LDA run on GaAlTeSe (space group P3m1, trigonal), V_Se⁰ center (site 1 of 4), relative to the pure elements, supercell of 48 atoms (remark: doubtful: it includes the strain energy of another functional's geometry) finished: ΔE_f = 3.25 eV
r²SCAN+rVV10 run on Fe₄Ni(10-11) (space group R-3m, rhombohedral), t_film = 6.3 Å finished: surface energy per unit area = 2.72 J/m^2
rev-vdW-DF2 run on LaPtGa2Al (space group Imm2), (100) surface, 8.5 Å film finished: electron work function = 3.98 eV
HSE06 run on CuCNS (space group P63mc), Te substituting for S, 1 in 8 finished: computed widest band gap in the vicinity of the Fermi level = 3.008 eV, computed HOMO-LUMO energy gap ΔE_HL = 3.008 eV; vs expt.: undoped CuCNS (P63mc): band gap 3.6 eV
r²SCAN run on Cu3Au-type NbIr₃, Cu_Nb center, 1 of 8 replaced finished: density of electronic states g(E) within roughly 0.4 eV on either side of the Fermi level = 0.549 states/eV per atom
PBEsol run on WPt₂Cu (space group P4/mmm, tetragonal) finished: density of electronic states g(E) within roughly 0.4 eV on either side of the Fermi level = 0.491 states/eV per atom
r²SCAN+rVV10 run on α-Na2Cr2O7 (space group P-1), Cl substituting for O (site 1 of 7), 1 in 28 finished: net spin magnetization integrated over the cell = 1 μ_B, maximum local spin moment = 0.762 μ_B
PBEsol run on Mg2YCu2Ge2 (space group R-3m), (11-20) surface, 4.2 Å film finished: surface energy per unit area = 1.04 J/m^2
vdW-DF-cx run on LiFeSn₂O₆ (space group C2/c, monoclinic), Cd_Fe center, 1 of 4 replaced (remark: not the ground state) finished: net spin magnetization integrated over the cell = 14 μ_B, maximum local spin moment = 3.917 μ_B
HSE06 run on MgSc2Co (space group P4/mmm) finished: computed E_g = 0.00 eV
PBEsol run on EuZnCuGa₂ (space group I2₁2₁2₁, orthorhombic) finished: density of electronic states g(E) within roughly 0.4 eV on either side of the Fermi level = 1.647 states/eV per atom, spin polarization around the Fermi energy = 73.59 %, maximum local spin moment = 6.695 μ_B
OFR2 run on ZrMn₆Ge₆ (space group P6/mmm, hexagonal), Ga_Ge center (site 2 of 3), 16.7% Ga doping finished: density of electronic states g(E) within roughly 0.4 eV on either side of the Fermi level = 0.492 states/eV per atom, spin polarization around the Fermi energy = 19.76 %, net spin magnetization integrated over the cell = 11.71 μ_B, maximum local spin moment = 2.142 μ_B
PBEsol+SOC run on Fe₂CoB₂(101) (space group P4/mbm, tetragonal), t_film = 3.8 Å finished: surface energy per unit area = 3.25 J/m^2
r²SCAN+rVV10 run on TiNi₂CuAl₂(010) (space group Amm2, orthorhombic), t_film = 4.2 Å finished: density of electronic states g(E) within roughly 0.2 eV on either side of the Fermi level = 0.717 states/eV per atom
LDA run on ordered MoS₀.₅Se₁.₅ (space group Pmc2₁, orthorhombic), 2D slab, number of layers: 2 finished: computed E_g^dir = 1.362 eV
PBEsol run on Mg₂Cd₂S₂TeSe (space group Pm, monoclinic) finished: average volume per atom = 26.8 A^3/atom
LDA run on ScCu₂Si(001) (space group Cmcm, orthorhombic), t_film = 12.6 Å finished: electron work function = 4.32 eV
r²SCAN run on PbCd7S8 (space group Amm2), neutral Cd vacancy (site 3 of 4), 32-atom cell, from the pure elements finished: ΔE_f = 2.93 eV
HSE06+D3(BJ) run on Ta₂CSeTe (space group P3m1, trigonal) finished: density of electronic states g(E) within roughly 0.4 eV on either side of the Fermi level = 0.174 states/eV per atom
TPSS run on Ti₃Cu₂Al (space group P4/mmm, tetragonal), Hᵢ⁰ center, relative to the pure elements, supercell of 24 atoms (remark: doubtful: it includes the strain energy of another functional's geometry) finished: ΔE_f = -0.30 eV
r²SCAN run on Mg2IrSi2 (space group P4/mbm), (100) surface, 15.5 Å film finished: electron work function = 4.08 eV
r²SCAN run on orthorhombic LaYO3 (space group Pnma), (001) surface, 5.8 Å film finished: electron affinity (EA) = 1.89 eV
LDA run on UPt(001) (space group Cmcm, orthorhombic), t_film = 4.0 Å finished: density of electronic states g(E) within roughly 0.2 eV on either side of the Fermi level = 3.175 states/eV per atom, spin polarization around the Fermi energy = 49.33 %, maximum local spin moment = 1.530 μ_B
PBEsol+D3(BJ) run on LaGa3 (space group C2/m), (100) surface, 10.9 Å film (remark: doubtful: it includes the strain energy of another functional's geometry) finished: surface energy per unit area = 1.40 J/m^2